First-principles data

Calculations on Sc4AsSe3 (Cmmm) (-1.5% uniaxial strain along [010]) with r²SCAN yield a volume of 20 Å³/atom. With AM05, we obtain for cubic Rb$_{3}$NiH$_{6}$ (#225) a bulk modulus of 20 GPa. Calculations on weberite-type La$_{3}$NbO$_{7}$ (#62) with r²SCAN yield a calculated smallest direct gap of 3.465 eV. Calculations on hexagonal TiPdNiAl (#187) (biaxial ε$_{∥}$ = -2%, (10-10) plane) with EAM (force field) yield an energy difference ΔE with respect to the unstrained lattice of 3.905 meV atom⁻¹ and a half-trace of the in-plane stress tensor (compression negative) of -1.947 GPa. With HSE06, we obtain for triclinic Y$_{2}$Au$_{2}$ZnHg$_{2}$ (#2) (P-1 atomic arrangement with 25% mixed pairs) (remark: doubtful: it includes the strain energy of another functional's geometry) a formation energy from the elements of -0.6 eV/atom. In the lab, BiTe (P-3m1) shows a formation enthalpy of -34 kJ/mol, or -0.1762 eV/atom (298 K, EMF of concentration cells). With OFR2, we obtain for BiTe (F-43m) a formation energy from the elements of 0.3 eV/atom. Calculations on A15 Nb3Sn (Pm-3n) (+3% biaxial strain in the (001) plane, other dimensions held) with r²SCAN yield an avg. NN distance r$_{NN}$ of 2.734 Å, a minimum first-shell distance around Nb of 2.640 Å and a longest Nb bond length in the first coordination shell of 3.347 Å. With PBEsol, we obtain for orthorhombic Fe$_{2}$Pt$_{2}$Ni$_{3}$ (#65) (uniaxial [100] strain of +1%) a volume of 12 Å³/atom. Calculations on Sn3Si3C8 (R3m) with MACE-MPA-0 (machine-learned potential) yield an elastic modulus C$_{44}$ of 67.84 GPa, a Poisson's ratio (Hill) of 0.328, an estimated Vickers hardness (empirical correlation) of 10.11 GPa, a polycrystalline P-wave velocity of 7.098 km/s, a polycrystalline transverse sound velocity of 3.595 km/s and a θ$_{D}$ from the mean sound velocity of 520.0 K. With r²SCAN, we obtain for tetragonal ZrRhAl$_{5}$ (#123) an a of 4.174 Å, a unit-cell edge length c of 6.754 Å, a ρ of 4.643 g/cm^3, an avg. NN distance r$_{NN}$ of 2.609 Å, a minimum first-shell distance around Al of 2.494 Å and a longest Al bond length in the first coordination shell of 2.952 Å. With MACE-MPA-0 (machine-learned potential), we obtain for TiCuB (P-3m1) an elastic modulus C$_{44}$ of 57.43 GPa, a Poisson's ratio (Hill) of 0.294, a polycrystalline P-wave velocity of 6.295 km/s, a polycrystalline transverse sound velocity of 3.398 km/s and a θ$_{D}$ from the mean sound velocity of 500.0 K. With MACE-MPA-0 (machine-learned potential), we obtain for monoclinic Mg$_{2}$Sn$_{2}$SiO$_{8}$ (#12) a softest optical mode frequency at q = 0 (negative if unstable) of -163.3 cm^-1. Calculations on tetragonal CrPt (#123) with PBEsol yield an a of 2.653 Å, a unit-cell edge length c of 3.812 Å, a ρ of 15.29 g/cm^3 and an avg. NN distance r$_{NN}$ of 2.653 Å. Calculations on tetragonal LuInAl$_{2}$O$_{6}$ (#123) (keeping the LuBiAl$_{2}$O$_{6}$ lattice) with HISS yield a calculated E$_{gap}$ of 1.5 eV. With GW (G₀W₀@r2SCAN), we obtain for triclinic C$_{10}$H$_{6}$Cl$_{2}$N$_{2}$S$_{2}$ (#2) (at 3 GPa) a calculated smallest direct gap of 3.981 eV. Calculations on tetragonal LaCuZnGe$_{2}$ (#119) with PBEsol yield a softest optical mode frequency at q = 0 (negative if unstable) of -49.57 cm^-1.